formula & space group & case & theory & remark & result & experiment \\
\hline
RuIr3Ni2Si3 & P3m1 & -3% uniaxial strain along [0001] & LDA & - & density of states within about 0.2 eV of the Fermi level 0.692 states/eV per atom & - \\
TiSi$_{2}$O$_{6}$ & No. 5 & -0.8% uniaxial strain along [010] & GGA-PBEsol & doubtful & electron effective mass 6.22 m_e & - \\
ordered W$_{0.75}$Mo$_{0.25}$Ge$_{0.25}$Si$_{1.75}$ & No. 8 & - & r²SCAN & - & shortest distance from W to its first shell of neighbours 2.574 Å; longest distance from W to its first shell of neighbours 2.675 Å & - \\
ordered PdGe$_{0.5}$Si$_{0.5}$ & No. 31 & +1.5% uniaxial strain along [001], other dimensions held & GGA-PBE & - & density of states within about 0.2 eV of the Fermi level 0.284 states/eV per atom; energy relative to the unstrained cell 2.156 meV/atom; uniaxial stress, positive in tension 2.881 GPa & - \\
ordered In$_{0.25}$Ga$_{0.5}$Al$_{0.25}$Sb & No. 8 & - & rSCAN & doubtful: it includes the strain energy of another functional's geometry & formation energy -0.22 eV/atom & - \\
Pd$_{2}$In$_{2}$Bi & No. 156 & - & PET-OMat-S (machine-learned potential) & - & elastic constant C44 22.06 GPa; Poisson's ratio (Hill average) 0.384; longitudinal speed of sound in a polycrystal 3.250 km/s; transverse speed of sound in a polycrystal 1.409 km/s; elastic Debye temperature 168.1 K & - \\
GaN (gallium mononitride) & No. 194 & - & RPBE & - & volume 10.2 Å³/atom & GaN (P63mc): volume 11.52 Å³/atom (diffraction) \\
trigonal tellurium & - & -3% uniaxial strain along [1-100] & PBE+D3(BJ) & - & lattice constant a 4.224 Å; lattice constant c 6.021 Å; density 6.701 g/cm³; mean distance to the nearest neighbour 2.918 Å; shortest distance from Te to its first shell of neighbours 2.918 Å; longest distance from Te to its first shell of neighbours 2.926 Å & unstrained Te (A8, P3121): density 6.23 g/cm³ (X-ray); unstrained Te (hexagonal A8, P3121): a = 4.456, c = 5.927 Å (293 K) \\
SrGaGeH & No. 156 & +2% biaxial strain in the (10-10) plane & GGA-PBE & - & lattice constant c 5.129 Å; density 4.703 g/cm³; strain normal to the (10-10) plane -0.909 % & - \\
ordered SnS$_{0.375}$Se$_{0.375}$Te$_{0.25}$ & No. 6 & - & rev-vdW-DF2 & - & volume 27.8 Å³/atom & - \\
Rh (elemental rhodium) & - & - & GGA-PBE & doubtful & volume 14.0 Å³/atom & volume 13.75 Å³/atom (diffraction) \\
Zr$_{2}$TiPdSi$_{4}$ & No. 6 & +3% uniaxial strain along [001] & r²SCAN & - & lattice constant a 5.269 Å; lattice constant b 3.689 Å; lattice constant c 6.795 Å; density 5.677 g/cm³; mean distance to the nearest neighbour 2.563 Å; shortest distance from Si to its first shell of neighbours 2.486 Å & - \\
gamma-trisilicon tetranitride & No. 227 & - & PBE+D3(BJ) & - & energy relative to the I-43d structure -30.33 meV/atom & - \\
Cd$_{2}$As$_{3}$I & No. 15 & +4.5% biaxial strain in the (001) plane & GGA-PBEsol & doubtful & energy relative to the unstrained cell 27.43 meV/atom & - \\
MnInFeO$_{4}$ & No. 74 & - & r²SCAN & - & largest spin moment on one atom 4.410 μB & - \\
Ba$_{2}$RuNbO$_{6}$ & No. 123 & at 1.5 GPa & optB88-vdW & - & magnetic moment 0.02 μB/atom & - \\
caesium silver bismuth bromide double perovskite & - & -2.4% biaxial strain in the (001) plane & HSE & - & calculated band gap 1.85 eV & unstrained Cs2AgBiBr6 (double perovskite, Fm-3m): band gap 1.95 eV (diffuse reflectance) \\
Ni$_{3}$Cu$_{4}$ & No. 12 & +1.5% uniaxial strain along [010], other dimensions held & GGA-PBEsol & - & mean distance to the nearest neighbour 2.467 Å; shortest distance from Ni to its first shell of neighbours 2.449 Å; longest distance from Ni to its first shell of neighbours 2.525 Å & - \\
ordered Ca$_{0.5}$Sr$_{0.5}$SnO$_{3}$ & No. 225 & - & GGA-PBE & - & Poisson's ratio (Hill average) 0.253; longitudinal speed of sound in a polycrystal 6.838 km/s; transverse speed of sound in a polycrystal 3.931 km/s; elastic Debye temperature 545.0 K & - \\
rhombohedral barium metatitanate & No. 160 & +1.2% biaxial strain in the (0001) plane & LDA & - & electron effective mass 0.95 m_e & unstrained BaTiO3 (phase not stated): electron mass 10 m_e (smallest effective mass, slightly oxygen-deficient) \\
KFe$_{2}$Se$_{3}$ & No. 63 & - & r²SCAN & - & density of states within about 0.4 eV of the Fermi level 0.603 states/eV per atom; spin polarisation near the Fermi level 21.29 %; largest spin moment on one atom 2.935 μB & ordered moment 2.1 μB (for Fe, give or take 0.1, at 5 K, by neutron diffraction, on a polycrystal) \\
Pb$_{2}$BiTaS$_{6}$ & No. 12 & - & GGA-PBE & - & electron effective mass 0.29 m_e & - \\
TlLuO2 & R-3m & - & GGA-PBEsol & - & hole mass (harmonic mean over directions) 0.525 m_e & - \\
Hf$_{4}$WC$_{5}$ & No. 166 & - & MACE-MPA-0 (machine-learned potential) & - & volume 12.1 Å³/atom & - \\
Lu$_{3}$InGaN$_{5}$ & No. 160 & - & SevenNet-l3i5 (machine-learned potential) & - & bulk modulus 192 GPa & - \\
RuCo2NiSi8 & C2/m & +2% biaxial strain in the (100) plane & GFN1-xTB (tight binding) & - & volume 14.8 Å³/atom & - \\
Ca2ZrTiO6 & Amm2 & - & GGA-PBEsol & doubtful & electron effective mass 1.01 m_e & - \\
Cs$_{4}$SnS$_{4}$ & No. 215 & - & GGA-PBEsol & - & electron effective mass 0.52 m_e & - \\
ordered GaP$_{0.5}$Sb$_{0.5}$ & No. 160 & - & r²SCAN & - & formation energy -0.28 eV/atom & - \\
GeSi$_{3}$C$_{3}$Sn & No. 6 & - & LDA & - & formation energy 0.33 eV/atom & - \\
Zr4Fe4Si5P2 & I4/mmm & - & GGA-PBE & - & lattice constant a 12.85 Å; lattice constant c 5.108 Å & - \\
IrNi$_{3}$GeSi$_{3}$ & No. 6 & - & GGA-PBEsol & - & formation energy -0.56 eV/atom & - \\